Task: estimate the DFT (r2SCAN) result for Cu2GeS2Se in Imm2 (+1% biaxial strain in the (001) plane, other dimensions held) (remark: without LO-TO splitting).
Answer: highest-frequency Γ mode without LO–TO splitting 374 1/cm

Q: What does r²SCAN+D3(BJ) give for HfSn$_{2}$Te$_{6}$ in P$\bar{3}$m1, #164 ((0001) plane strained biaxially by +2%, remaining dimensions unchanged) (remark: without LO-TO splitting)?
A: The highest-frequency Γ mode without LO–TO splitting is 193 1/cm.

Task: estimate the DFT (r2SCAN) result for Ga$_{4}$P$_{3}$As in P3m1, #156 ((11$\bar{2}$0) in-plane biaxial strain of -0.5%) (remark: without LO-TO splitting).
Answer: highest-frequency Γ mode without LO–TO splitting 386 1/cm

Q: What does DFT (r2SCAN) give for GePtS3Se in C2/m (remark: without LO-TO splitting)?
A: The highest-frequency Γ mode without LO–TO splitting is 351 1/cm.

Experimentally, BaSe (Fm-3m) has a highest zone-centre phonon of 100 cm⁻¹ (infrared reflection TO mode).
Q: What does DFT (r2SCAN) give for barium selenide in P6$_{3}$/mmc, #194 (remark: without LO-TO splitting)?
A: The highest-frequency Γ mode without LO–TO splitting is 153 1/cm.

Task: estimate the DFT (r2SCAN) result for FrKI$_{2}$ in R$\bar{3}$m, #166 (remark: without LO-TO splitting).
Answer: highest-frequency Γ mode without LO–TO splitting 104 1/cm

Q: What does DFT (PBEsol) give for Ge7C in Amm2 (+1.6% biaxial strain in the (001) plane, other dimensions held) (remark: without LO-TO splitting)?
A: The highest-frequency Γ mode without LO–TO splitting is 504 1/cm.

Task: estimate the hybrid DFT (HSE06) result for Mo$_{2}$RuCu in Cmmm, #65 (remark: without LO-TO splitting).
Answer: highest-frequency Γ mode without LO–TO splitting 248 1/cm

Task: estimate the r²SCAN+D3(BJ) result for NbSe$_{2}$Br$_{2}$ in C2/m, #12 (remark: without LO-TO splitting).
Answer: highest-frequency Γ mode without LO–TO splitting 348 1/cm

Task: estimate the PET-OMat-S (machine-learned potential) result for HfTiMoNi in P4mm, #99 (remark: without LO-TO splitting).
Answer: highest-frequency Γ mode without LO–TO splitting 264 1/cm

Q: What does DFT (r2SCAN) give for Ti$_{4}$RuPd in P4/mmm, #123 ((001) plane strained biaxially by -3%, remaining dimensions unchanged) (remark: without LO-TO splitting)?
A: The highest-frequency Γ mode without LO–TO splitting is 352 1/cm.

Task: estimate the PET-MAD-S 1.6 (machine-learned potential) result for KNa2VO4 in I-42m (remark: without LO-TO splitting).
Answer: highest-frequency Γ mode without LO–TO splitting 820 1/cm

Q: What does r²SCAN+D3(BJ) give for 1T-titanium ditelluride ([1$\bar{1}$00] axis strained uniaxially by +1.5%) (remark: without LO-TO splitting)?
A: The highest-frequency Γ mode without LO–TO splitting is 271 1/cm.

Q: What does DFT (PBEsol) give for Ag$_{2}$SnS$_{2}$Se in Cmc2$_{1}$, #36 (remark: without LO-TO splitting)?
A: The highest-frequency Γ mode without LO–TO splitting is 347 1/cm.

Q: What does DFT (r2SCAN) give for Rh2Co3Ni in C2/m (-1% uniaxial strain along [001]) (remark: without LO-TO splitting)?
A: The highest-frequency Γ mode without LO–TO splitting is 280 1/cm.

Task: estimate the PET-OMat-S (machine-learned potential) result for LiTaIrAl in F$\bar{4}$3m, #216 (remark: without LO-TO splitting).
Answer: highest-frequency Γ mode without LO–TO splitting 444 1/cm

Task: estimate the DFT (PBEsol) result for BaCa$_{3}$Ge$_{8}$ in R32, #155 ([0001] axis strained uniaxially by -3%) (remark: without LO-TO splitting).
Answer: highest-frequency Γ mode without LO–TO splitting 253 1/cm

Q: What does SevenNet-l3i5 (machine-learned potential) give for BaSnTeO$_{6}$ in P$\bar{6}$c2, #188 (remark: without LO-TO splitting)?
A: The highest-frequency Γ mode without LO–TO splitting is 643 1/cm.

Task: estimate the PET-OMat-S (machine-learned potential) result for Cd$_{4}$SSe$_{3}$ in R3m, #160 (remark: without LO-TO splitting).
Answer: highest-frequency Γ mode without LO–TO splitting 257 1/cm

Task: estimate the DFT (PBEsol) result for MgCuZnCdSe$_{4}$ in I$\bar{4}$, #82 (remark: without LO-TO splitting).
Answer: highest-frequency Γ mode without LO–TO splitting 275 1/cm

Q: What does DFT (PBEsol) give for Rb$_{2}$KI$_{3}$ in P$\bar{3}$m1, #164 (remark: without LO-TO splitting)?
A: The highest-frequency Γ mode without LO–TO splitting is 117 1/cm.

Q: What does DFT (PBEsol) give for antimony(V) selenide in Fdd2, #43 (remark: without LO-TO splitting)?
A: The highest-frequency Γ mode without LO–TO splitting is 261 1/cm.

Q: What does DFT (PBEsol) give for Zr$_{2}$Mo$_{3}$Ir in R$\bar{3}$m, #166 (under +1.5% shear between [11$\bar{2}$0] and [1$\bar{1}$00]) (remark: without LO-TO splitting)?
A: The highest-frequency Γ mode without LO–TO splitting is 308 1/cm.

Q: What does SG4 give for rock-salt tin monophosphide in Fm$\bar{3}$m, #225 (remark: without LO-TO splitting)?
A: The highest-frequency Γ mode without LO–TO splitting is 150 1/cm.

Task: estimate the DFT (PBEsol) result for scandium niobate in C2/m, #12 (remark: without LO-TO splitting).
Answer: highest-frequency Γ mode without LO–TO splitting 850 1/cm

Q: What does PET-OMat-S (machine-learned potential) give for Mn$_{2}$FeRu in Pmm2, #25 (P = 4 GPa) (remark: without LO-TO splitting)?
A: The highest-frequency Γ mode without LO–TO splitting is 280 1/cm.

Task: estimate the hybrid DFT (HSE06) result for Ga$_{2}$AlBAs$_{4}$ in P3m1, #156 (at the lattice parameters of Ga$_{2}$AlBP$_{4}$) (remark: without LO-TO splitting).
Answer: highest-frequency Γ mode without LO–TO splitting 698 1/cm

Task: estimate the DFT (r2SCAN) result for Zr$_{3}$Pt$_{6}$Fe$_{2}$Co in C2/m, #12 (remark: doubtful: the result may have an error that comes from the set-up or the analysis; without LO-TO splitting).
Answer: highest-frequency Γ mode without LO–TO splitting 224 1/cm

Q: What does DFT (PBEsol) give for Ga4PAsSb2 in Amm2 (remark: without LO-TO splitting)?
A: The highest-frequency Γ mode without LO–TO splitting is 315 1/cm.

Q: What does PET-OMat-S (machine-learned potential) give for AgSbSe in Pmn21 (remark: without LO-TO splitting)?
A: The highest-frequency Γ mode without LO–TO splitting is 192 1/cm.

Q: What does DFT (PBEsol) give for FeZnSn2O6 in R3 (remark: without LO-TO splitting)?
A: The highest-frequency Γ mode without LO–TO splitting is 563 1/cm.

As measured, unstrained KAuSe2 (P4/mbm) has a highest zone-centre phonon of 231 cm⁻¹ (far-infrared absorption).
Task: estimate the HISS result for KAuSe$_{2}$ in P4/mbm, #127 ((100) in-plane biaxial strain of -2%) (remark: without LO-TO splitting).
Answer: highest-frequency Γ mode without LO–TO splitting 250 1/cm